r2SCAN run on Nb3 Ta1(110) surface in #225, film thickness 7.0 Å finished: workfunction = 4.72 eV
PBEsol run on Al1 Ca1 Si1, (112̄0)-oriented slab, about 10 Å thick, orientation given in the ordered crystal's axes, with magnesium in place of the outermost calcium finished: workfunction = 4.50 eV
revPBE run on Mo1 Te4 W1 in #31, 2D sheet, 3 monolayers (remark: doubtful) finished: workfunction = 4.37 eV
LDA run on Hf1 N2 Ti1(101̄0) surface in #164, film thickness 7.9 Å finished: workfunction = 4.31 eV
WC run on TaNbN2 in P-3m1, (10-10) surface, 5.0 Å film finished: workfunction = 4.14 eV
PBE run on Ge6 Nb1 Ta2(001) surface in #21, film thickness 13.6 Å finished: workfunction = 4.38 eV
PBE+D3(BJ) run on Hf1 Se2 Te2 Zr1 in #6, 2D sheet, 2 monolayers (remark: doubtful) finished: workfunction = 4.91 eV
PBEsol run on LaAl3, (0001) film, about 9 Å thick, with In for the outermost Al finished: workfunction = 3.70 eV
rVV10 run on Ni1 P1 S4 in #12, 2D sheet, layer count 1 finished: workfunction = 5.53 eV
PBE+D3(BJ) run on β-SbO₂(001) surface, film thickness 9.1 Å finished: workfunction = 5.34 eV
LDA run on TaSe2 in P63/mmc, sheet, 2 layers finished: workfunction = 5.69 eV [experiment: TaSe2 (P63/mmc): work function 5.5 eV (film, 4 layers, in-situ ultraviolet photoemission)]
r2SCAN+D3(BJ) run on α-Ga(010) surface, film thickness 11.5 Å finished: workfunction = 4.65 eV [experiment: Ga (Cmce): work function 4.12 eV (photoelectric)]
PBEsol run on Ta1 W2(001) surface in #69, film thickness 13.5 Å finished: workfunction = 4.89 eV
r2SCAN run on Mo2P2O in R-3m, (0001) surface, 6.2 Å film finished: workfunction = 4.83 eV
r2SCAN run on Co1 Cu2(001) surface in #139, film thickness 22.0 Å finished: workfunction = 4.54 eV
vdW-DF-C09 run on ZrCuSn2 in P4/nmm, (100) surface, 8.3 Å film finished: workfunction = 4.13 eV